First-principles data

formula; symmetry; case; functional; remark; result; lab value
W3MoSe4Te4; Pm; neutral Mo-on-W antisite (next to 2 Se, 4 Te and 2 W), 24-atom cell, from the pure elements; rVV10; -; ΔEf -0.48 eV; -
β-GaSe; P63/mmc; sheet, 3 layers; r2SCAN+D3(BJ); -; electron affinity (EA) 3.70 eV; GaSe (phase not stated): electron affinity 3.35 eV
CrMn2O6; Cmce; sheet, 1 layer; PBE+D3(BJ); -; magnetization M 0.89 μB/atom; -
4H-SiC; P63mc; -; r²SCAN; -; "computed width of the largest electronic gap close to EF 2.592 eV; computed energy gap between occupied and unoccupied states 2.592 eV"; band gap 3.26 eV (4H, 300 K)
NiAs-type chromium monotelluride (10-10) surface; -; 10.5 Å film; GGA-PBEsol; -; "DOS within ~0.2 eV of EF 0.589 states/eV per atom; spin polarization near the Fermi level 34.67 %; largest local magnetic moment (spin contribution) 3.527 μB"; -
trigonal GeSi3Sn2; P3m1, No. 156; -; GGA-PBE; -; second-order elastic constant C44 36.22 GPa; -
CoNiSi2; P21; -; r²SCAN; -; E_form -0.45 eV/atom; -
rhombohedral Ga2SSe; R3m, No. 160; two-dimensional (2D) nanosheet, 3 layers; optB88-vdW; doubtful; VBM depth below vacuum 6.05 eV; -
trigonal silicon dicarbide (11-20) surface; P-3m1, No. 164; 8.7 Å film; rev-vdW-DF2; -; work function Φ 5.07 eV; -
gallium nitride (10-10) surface; -; 11.2 Å film; GGA-PBE; -; electron affinity (EA) 4.20 eV; electron affinity 4.06 eV ((10-10) face, scanning tunnelling spectroscopy in vacuum)
trigonal CN2Zr3; P-3m1, No. 164; -; GGA-PBEsol; -; "length of lattice vector a 3.253 Å; lattice parameter c 7.950 Å"; -
zinc-blende aluminum nitride; -; -; WC; doubtful: it includes the strain energy of another functional's geometry; E_form -1.49 eV/atom; AlN (hexagonal, P63mc): formation enthalpy -318 kJ/mol, or -1.65 eV/atom (298.15 K)
Cu2O; Pn-3m; (111) surface, 4.9 Å film; LDA+U; -; VBM depth below vacuum 5.82 eV; ionisation energy 5.62 eV (cuprite, simple cubic, (111) face, 300 K, photoemission with 6 eV laser light)
SnGe3Si2N8; Pm; neutral N vacancy (site 2 of 8), 28-atom cell, from the pure elements; GGA-PBEsol; -; ΔEf 1.90 eV; -
tetragonal yttrium nickel borocarbide (100) surface; I4/mmm, No. 139; 7.1 Å film; CHGNet 0.3.0 (machine-learned potential); -; surface energy per unit area 1.08 J/m²; -
tetragonal NiPtSi2; P4mm, No. 99; neutral Pt vacancy defect (VPt), 32-atom cell; GGA-PBEsol; -; "mean outward displacement of first-shell atoms from the defect site -0.072 Å; largest displacement of a host atom 0.120 Å"; -